We ran DFT (r2SCAN) on cubic perovskite yttrium orthoaluminate in Pm-3m (under 2.5 GPa) and found that its calculated electronic band gap is 3.43 eV. In experiments on Ba2ZrTiO6 (alloy, Pm-3m), the band gap is 3.3 eV (diffuse reflectance). When Ba2ZrTiO6 in Fm-3m is calculated with hybrid DFT (HSE06), the calculated electronic band gap is 3.76 eV. When Al0.5Ga1.5O3 (alloy, monoclinic beta, C2/m) is measured, the band gap is 5.15 eV (film, XPS energy loss onset). We ran GW (G₀W₀@PBE) on AlGa3O6 in R3 and found that its calculated electronic band gap is 4.89 eV. We ran HSE06@PBE on GeSi2N4 in Cc (under biaxial strain of +2% in the (001) plane) and found that its calculated electronic band gap is 4.40 eV.